Computed values

Q: What does DFT (PBEsol) give for Ti2LiO4 spinel (under biaxial strain of +0.75% in the (001) plane)?
A: The mean atomic volume is 10.5 Å³ per atom.
Experimentally, unstrained Ti2LiO4 (Fd-3m) has a volume of 10.55 Å³/atom (diffraction).

Task: estimate the DFT (PBE) result for rhombohedral GaInNSb (R3m) (remark: doubtful).
Answer: mean Fermi velocity ⟨v_F⟩ 4.633 10⁵ m/s

Q: What does DFT (PBEsol) give for CaF2 (Fm-3m)?
A: The ε(0) is 8.0.
When CaF2 (Fm-3m) is measured, the static permittivity is 6.92 (fluorite, static or low frequency).

Task: estimate the DFT (PBEsol) result for Nb5MoN6 (P-6m2) (-1.6% biaxial strain in the (0001) plane).
Answer: electronic DOS in a window of about ±0.4 eV centered on the Fermi energy 0.202 states/eV per atom, elastic strain energy 13.23 meV/atom and average in-plane stress (tensile positive) -12.36 GPa

Task: estimate the r2SCAN meta-GGA result for La2NiSiS6 (P4/mmm) (at 15 GPa).
Answer: electronic DOS in a window of about ±0.2 eV centered on the Fermi energy 0.214 states/eV per atom

Q: What does LAK give for orthorhombic GaAlPAs (Pmc2_1)?
A: The harmonic mean of the directional hole effective masses is 0.330 m0.

Task: estimate the PBE+D3(BJ) result for monoclinic P4O3S3 (C2).
Answer: volumetric mass density 2.416 g/cm³, mean NN distance 1.810 Å, lattice parameter a 9.353 Å, unit-cell parameter b 4.519 Å, unit cell dimension c 9.756 Å and lattice angle β of the conventional cell 116.7 °

Task: estimate the DFT-LDA result for hexagonal ZnK6Se4 (P6_3mc).
Answer: calculated minimum vertical band gap 1.501 eV